When trigonal PdAg2 (space group No. 164) (on the lattice of PdZn2) is calculated with PBEsol, the density of electronic states g(E) within roughly 0.2 eV on either side of the Fermi level is 0.326 states/eV per atom and the mean Fermi velocity ⟨vF⟩ is 8.831 10⁵ m/s.
We ran HSEsol+SOC on orthorhombic Nb3In (space group No. 65) and found that its calculated band gap Eg is 0.00 eV. Measurements on Nb3In (Pm-3n) find a band gap of 0 eV (a metal, no gap).
When hexagonal Zr4O2SbS (space group No. 187) is calculated with PBEsol, the polycrystalline shear modulus in the Voigt-Reuss-Hill approximation is 63.30 GPa, the isotropic Young's modulus in the Voigt–Reuss–Hill (VRH) scheme is 167.5 GPa, the C11 is 210.8 GPa, the C12 is 117.7 GPa, the C13 is 126.3 GPa and the C33 is 271.6 GPa.
We ran r2SCAN on tetragonal Sr3Sc2O5S (space group No. 123) (+0.75% biaxial strain in the (001) plane) and found that its unit-cell parameter a is 4.099 Å, its c lattice constant is 10.72 Å, its calculated density is 4.283 g/cm³, its ⟨dNN⟩ is 2.316 Å, its smallest first-neighbour distance of sulfur is 3.343 Å and its maximum first-shell bond length around sulfur is 4.099 Å.
When Ru3Si (space group Fm-3m) (on the lattice of Fe3Si) is calculated with LDA, the density of electronic states g(E) within roughly 0.2 eV on either side of the Fermi level is 1.395 states/eV per atom and the mean Fermi velocity ⟨vF⟩ is 2.590 10⁵ m/s.
When D022 TaAl3 (+2% biaxial strain in the (001) plane) is calculated with PBEsol, the frequency of the lowest Γ-point optical mode (negative values denote imaginary frequencies) is 159.1 1/cm.
When D019 WCo3 (space group No. 194) (-3% biaxial strain in the (0001) plane) is calculated with HSEsol (remark: doubtful), the V/N is 10.7 Å³/atom. In experiments on unstrained WCo3 (P63/mmc), the volume is 11.69 Å³/atom (diffraction).
When TiTa4 (space group R-3m) is calculated with EAM (force field), the V/N is 17.9 Å³/atom.
When CuInCl4 (space group I-4) is calculated with vdW-DF3-opt2 (remark: doubtful), the hole effective mass (harmonic mean over directions) is 5.005 m_0.
We ran rev-vdW-DF2 on orthorhombic Au2GeSSe2 (space group No. 36) (remark: doubtful: it includes the strain energy of another functional's geometry) and found that its E_f is -0.06 eV atom⁻¹.
We ran MS2 on tetragonal TaO (space group No. 129) and found that its density of electronic states g(E) within roughly 0.2 eV on either side of the Fermi level is 0.631 states/eV per atom and its mean Fermi velocity ⟨vF⟩ is 3.865 10⁵ m/s.
We ran optPBE-vdW on monoclinic Zr2HfNbSe8 (space group No. 12) (+1% biaxial strain in the (100) plane) and found that its V/N is 25.8 Å³/atom.
We ran LDA on Ru2CdAl3 (space group Cmmm) and found that its density of electronic states g(E) within roughly 0.2 eV on either side of the Fermi level is 0.339 states/eV per atom.
When tetragonal Ti2Co (space group No. 139) (at 8 GPa) is calculated with rev-vdW-DF2 (remark: without LO-TO splitting), the maximum zone-center phonon frequency (no LO-TO splitting) is 349 1/cm.
When monoclinic BeZn3Hg2S5Se (space group No. 8) is calculated with PET-MAD-S 1.6 (machine-learned potential), the frequency of the lowest Γ-point optical mode (negative values denote imaginary frequencies) is 14.95 1/cm.
We ran PBEsol on orthorhombic KInSe (space group No. 63) and found that its B0 is 26 GPa.